Within DFT-HSE06, a Nb dopant on a vanadium site in Sr2V2O7 (strontium vanadium oxide) [C2/m] (1 in 6) is found to have a calculated widest gap in the density of states around E_F of 5.082 eV and a calculated HOMO-LUMO energy gap ΔE_HL of 5.082 eV. In the lab, undoped Sr2V2O7 (P-1) shows a band gap of 2.97 eV (powder, UV-visible absorption edge).
Within mBEEF, a Cr dopant on a Bi site (6-fold site) in BiO2 (bismuth oxide) [P-1] (1 in 12) is found to have a calculated widest gap in the density of states around E_F of 0.829 eV and a calculated HOMO-LUMO energy gap ΔE_HL of 0.829 eV. As measured, undoped BiO2 (monoclinic, C2/c) has an optical gap of 2.0 eV (powder, UV-Vis diffuse reflectance).
Within rVV10, an O dopant on a Cl site (site 2 of 4) in ordered Ga0.5Al0.5Cl2 [P21/c] (1 in 16) is found to have a calculated widest gap in the density of states around E_F of 2.980 eV and a calculated HOMO-LUMO energy gap ΔE_HL of 0.441 eV.
A neutral B-on-Ga antisite in GaAlBP3 [P3m1] (54-atom cell) was studied in DFT-HSE06, where its calculated widest gap in the density of states around E_F equals 1.685 eV and its calculated HOMO-LUMO energy gap ΔE_HL equals 1.685 eV.
RbGaBr6 (rubidium gallium bromide) [P1] was studied in DD-r²SCANH, where its calculated widest gap in the density of states around E_F equals 5.102 eV and its calculated HOMO-LUMO energy gap ΔE_HL equals 5.102 eV.
A Br dopant on a P site in cubic GaP (1 in 16) was studied in DFT-HSE06, where its calculated widest gap in the density of states around E_F equals 1.635 eV and its calculated HOMO-LUMO energy gap ΔE_HL equals 0.000 eV. When undoped GaP (cubic, F-43m) is measured, the band gap is 2.26 eV (300 K).
Within DFT-HSE06, a Ba dopant on a Zr site in t-ZrO2 (1 in 16) is found to have a calculated widest gap in the density of states around E_F of 5.449 eV and a calculated HOMO-LUMO energy gap ΔE_HL of 5.449 eV. Experiment gives undoped ZrO2 (tetragonal, P42/nmc) a band gap of 5.8 eV.
A Tl dopant on a Hg site in HgZn2S2Se [P3m1] (1 in 4) was studied in DFT-HSE06 (remark: doubtful: the moment doesn't fit the electron count, so bands are partly filled on this k-mesh), where its calculated widest gap in the density of states around E_F equals 0.605 eV, its calculated HOMO-LUMO energy gap ΔE_HL equals 0.000 eV, its cell spin magnetic moment equals 0.749 Bohr magnetons and its largest atomic spin magnetic moment equals 0.189 Bohr magnetons.